1. Au2Ca2Cu3 (space group C2/m), +2.4% axial strain along [001] at fixed cross-section: BEEF-vdW electronic density of states near the Fermi level (within about 0.2 eV) 0.317 states/eV per atom
2. SnW3 (space group Pm-3n): r2SCAN+rVV10 electronic density of states near the Fermi level (within about 0.2 eV) 0.504 states/eV per atom
3. RhTi (space group P4/mmm), [100], [001] shear strain component = +4.5%: DFT (PBEsol) electronic density of states near the Fermi level (within about 0.2 eV) 1.196 states/eV per atom, mean Fermi speed 3.574 10⁵ m/s, E(ε) − E(0) 4.683 meV per atom, shear stress σ_s 2.521 GPa
4. O6Sr2TiW (space group C2/m), -2.4% axial strain along [100] at fixed cross-section: optB88-vdW electronic density of states near the Fermi level (within about 0.2 eV) 0.278 states/eV per atom
5. L10 FeNi, +2.4% strain applied along the [001] axis: WC electronic density of states near the Fermi level (within about 0.2 eV) 0.644 states/eV per atom, mean Fermi speed 4.471 10⁵ m/s, degree of spin polarisation around E_F -24.63 %, maximum atom-resolved spin moment 2.523 μB; vs lab value: unstrained Fe0.5Ni0.5 (alloy, Fm-3m): ordered moment 2.6 μB (for Fe, neutron diffraction and magnetometry)
6. GePt2SbSr (space group P4/nmm): HSE12s+SOC electronic density of states near the Fermi level (within about 0.2 eV) 0.391 states/eV per atom
7. PdGaSn (space group R3m): MS-PBEl electronic density of states near the Fermi level (within about 0.2 eV) 0.400 states/eV per atom, mean Fermi speed 7.637 10⁵ m/s
8. C4Ta3Zr (space group C2/m), +1.6% strain applied along the [100] axis: vdW-DF-cx electronic density of states near the Fermi level (within about 0.2 eV) 0.300 states/eV per atom
9. Ag7Pt3 (space group Amm2): DFT (PBEsol) electronic density of states near the Fermi level (within about 0.2 eV) 0.418 states/eV per atom
10. Cr4Ga (space group I4/m): N12 electronic density of states near the Fermi level (within about 0.2 eV) 1.016 states/eV per atom
11. InNi2Pt (space group I-4m2): AM05 electronic density of states near the Fermi level (within about 0.2 eV) 1.324 states/eV per atom, mean Fermi speed 2.223 10⁵ m/s
12. K4PdP2 (space group R-3m): r2SCAN meta-GGA electronic density of states near the Fermi level (within about 0.2 eV) 0.930 states/eV per atom
13. B2 AuTi (space group Pm-3m): r2SCAN+rVV10 electronic density of states near the Fermi level (within about 0.2 eV) 0.794 states/eV per atom, mean Fermi speed 3.576 10⁵ m/s, degree of spin polarisation around E_F 21.66 %, maximum atom-resolved spin moment 0.878 μB; vs lab value: AuTi (orthorhombic Pmma): ordered moment 0.15 μB (for Ti, neutron diffraction)
14. Ge2Pu (space group P6/mmm): HSE06 hybrid DFT (remark: not the ground state; doubtful: the cell isn't fully relaxed) electronic density of states near the Fermi level (within about 0.2 eV) 0.507 states/eV per atom, degree of spin polarisation around E_F 8.91 %, maximum atom-resolved spin moment 4.929 μB
15. AgLaO3 (space group Pm-3m): MS-PBEl electronic density of states near the Fermi level (within about 0.2 eV) 0.172 states/eV per atom
16. SbTa (space group P2_13), in the ScSb lattice: HSE06 hybrid DFT electronic density of states near the Fermi level (within about 0.2 eV) 0.779 states/eV per atom
17. Ag6Cu (space group R-3): r2SCAN+SOC electronic density of states near the Fermi level (within about 0.2 eV) 0.256 states/eV per atom
18. CdSSeSn (space group Pmm2), pressurized to 8 GPa: r2SCAN+rVV10 electronic density of states near the Fermi level (within about 0.2 eV) 0.195 states/eV per atom
19. Co4Ga2LaY2 (space group C2/m): r2SCAN meta-GGA electronic density of states near the Fermi level (within about 0.2 eV) 0.664 states/eV per atom, degree of spin polarisation around E_F -21.78 %, maximum atom-resolved spin moment 1.512 μB
20. Nb2Co (space group P-3m1), -3% biaxial strain in the (0001) plane: WC electronic density of states near the Fermi level (within about 0.2 eV) 0.876 states/eV per atom, degree of spin polarisation around E_F 25.59 %, maximum atom-resolved spin moment 0.869 μB, MAE (positive for easy axis) 0.021 meV per atom, MAE density (easy axis if positive) 0.224 MJ/m³, orbital part of the moment on the most strongly magnetic element 0.051 μB
21. InMnNb2 (space group P4/mmm), biaxially strained by -1.5% in the (001) plane: DFT-LDA electronic density of states near the Fermi level (within about 0.2 eV) 0.783 states/eV per atom, mean Fermi speed 3.286 10⁵ m/s
22. Au4Ca5Ga (space group P4/mmm): OFR2 (remark: doubtful) electronic density of states near the Fermi level (within about 0.2 eV) 0.678 states/eV per atom
23. La3PdGa5 (space group P-62m): MVS electronic density of states near the Fermi level (within about 0.2 eV) 0.410 states/eV per atom
24. 1T-TiTe2 (space group P-3m1), +1% uniaxial strain along [11-20]: r2SCAN+rVV10 electronic density of states near the Fermi level (within about 0.2 eV) 0.417 states/eV per atom, mean Fermi speed 4.018 10⁵ m/s